Simulation summary

[BLYP+D3(BJ)] tetragonal ordered CdSe0.125Te0.875 [P-4m2, tetragonal]: volume = 33.3 Å³ per atom
[DFT (r2SCAN)] monoclinic Be4Li2NaKP4 [C2/m, monoclinic]: mean electron mass = 0.45 electron masses
[MACE-MPA-0 (machine-learned potential)] MgAl2HfO6 [R3]: shear modulus (Hill average) = 93.02 GPa, Young's modulus (Hill average) = 235.6 GPa, elastic constant C11 = 337.1 GPa, elastic constant C12 = 139.7 GPa, elastic constant C13 = 82.03 GPa, elastic constant C33 = 259.0 GPa
[PET-OMAD-S (machine-learned potential)] hexagonal MoN [P6_3/mmc, hexagonal], +1.2% isotropic strain within the (10-10) plane: lowest optical phonon at the zone centre (negative if imaginary) = 110.7 cm⁻¹
[DFT (PBEsol)] CsRb3Pd2Te4 [C2]: longitudinal speed of sound in a polycrystal = 2.482 km/s, transverse speed of sound in a polycrystal = 1.157 km/s, elastic Debye temperature = 118.6 K
[DFT (r2SCAN)] monoclinic AlGa2B3N2P4 [Cm, monoclinic]: lowest optical phonon at the zone centre (negative if imaginary) = 100.2 cm⁻¹
[MN15] tetragonal Al2SrTe4 [P4/nbm, tetragonal], (110) biaxial strain, ε_∥ = -3%, ε_⊥ = 0: computed band gap = 3.32 eV
[DFT (PBEsol)] TiPdAu [I4mm]: elastic constant C13 = 139.9 GPa, elastic constant C33 = 306.3 GPa, elastic constant C44 = 79.31 GPa, Poisson's ratio (Hill average) = 0.368
[hybrid DFT (HSE06)] monoclinic ordered Sn0.1Si0.3Ge0.6 [Cm, monoclinic], shear strain of +2.25% between the [010] and [100] directions (remark: without LO-TO splitting): top optical phonon = 406 cm⁻¹
[DFT (PBEsol)] tetragonal AlTi [P4/mmm, tetragonal], in the unit cell of MnAl: density of states within about 0.2 eV of the Fermi level = 0.861 states/eV per atom, mean Fermi velocity = 3.303 10⁵ m/s
[r2SCAN+SOC] trigonal Ti2Zr3VN6 [P-3m1, trigonal], in the unit cell of HfZr3Ti2N6: computed band gap = 0.00 eV
[hybrid DFT (HSE06)] FeCoNiPt [Pmmm]: volume = 12.9 Å³ per atom
[DFT (PBEsol)] orthorhombic Ga4AlAs2Bi3 [Imm2, orthorhombic]: bulk modulus = 50 GPa
[HISS] trigonal VZr3P4 [P3m1, trigonal]: volume = 17.0 Å³ per atom
[MACE-MPA-0 (machine-learned potential)] cubic Ag4MgCa [F-43m, cubic] (remark: without LO-TO splitting): top optical phonon = 192 cm⁻¹
[DFT (r2SCAN)] GeSi9 [R3m] (remark: without LO-TO splitting): top optical phonon = 512 cm⁻¹
[DFT (LDA)] orthorhombic AlCuSTe [I2_12_12_1, orthorhombic]: computed band gap = 0.71 eV
[M06-SX] monoclinic BiScSb2Se2Te4 [Pm, monoclinic] (remark: doubtful: it includes the strain energy of another functional's geometry): energy of mixing from ScSb3Se2Te4 and ScBi3Se2Te4 in the Pm structure = 1.732 meV/atom
[WC] trigonal SnCu2Au [P3m1, trigonal]: density of states within about 0.2 eV of the Fermi level = 0.349 states/eV per atom, mean Fermi velocity = 9.239 10⁵ m/s
[PBEsol+DMFT] C15 Co2Nb [Fd-3m, cubic]: largest lasting moment of a d shell in the paramagnet = 0.253 μB, largest instantaneous moment of a d shell = 1.754 μB, mass enhancement of the quasiparticles = 1.401
[MEAM (force field)] D03 AlFe3, (001) biaxial strain, ε_∥ = +2%, ε_⊥ = 0 (remark: without LO-TO splitting): top optical phonon = 328 cm⁻¹
[DFT (r2SCAN)] wurtzite InP [P63mc], +0.75% uniaxial strain along [1-100] (remark: without LO-TO splitting): top optical phonon = 331 cm⁻¹ [lab value: unstrained InP (zinc blende, F-43m): highest zone-centre phonon 305 cm⁻¹ (single crystal, 300 K, Raman scattering)]
[DFT (r2SCAN)] monoclinic Sc2Te3 [C2/c, monoclinic], pressurized to 2 GPa: volume = 29.0 Å³ per atom [lab value: Sc2Te3 (Fddd) at ambient pressure: volume 29.41 Å³/atom (298 K, diffraction)]
[Stillinger-Weber (force field)] monoclinic ordered HgS0.25Se0.75 [Cm, monoclinic]: lowest optical phonon at the zone centre (negative if imaginary) = 47.09 cm⁻¹
[DFT (r2SCAN)] monoclinic BiMg2Ca4AsSb2 [Pm, monoclinic]: lowest optical phonon at the zone centre (negative if imaginary) = 60.06 cm⁻¹
[hybrid DFT (HSE06)] orthorhombic InCuSSe [I2_12_12_1, orthorhombic]: computed smallest direct gap = 0.980 eV [lab value: InCuSSe (I-42d): band gap 1.25 eV (powder, diffuse reflectance)]
[DFT (r2SCAN)] hexagonal AuLiBa2As2 [P-6m2, hexagonal]: energy of formation = -1.14 eV per atom
[hybrid DFT (HSE06)] CdZn5SSe5 [Cm], +1.2% shear strain between [001] and [010]: computed smallest direct gap = 2.384 eV
[HSEsol] HfZr2Co3Zn3In3 [Imm2], +1.5% biaxial strain in the (001) plane, other dimensions held: energy relative to the unstrained cell = 6.579 meV/atom, mean in-plane stress, positive in tension = 4.341 GPa
[DFT (PBEsol)] orthorhombic ordered Ga0.125Al0.875N [Cmmm, orthorhombic], -1% isotropic strain within the (001) plane: volume = 8.3 Å³ per atom
[DFT (r2SCAN)] tetragonal GaCaBa2O [P4/mmm, tetragonal]: volume = 28.9 Å³ per atom
[DFT (r2SCAN)] trigonal Ni2TaP2 [P-3m1, trigonal]: lattice constant a = 3.668 Å, lattice constant c = 5.749 Å, density = 8.933 g/cm³, mean distance to the nearest neighbour = 2.256 Å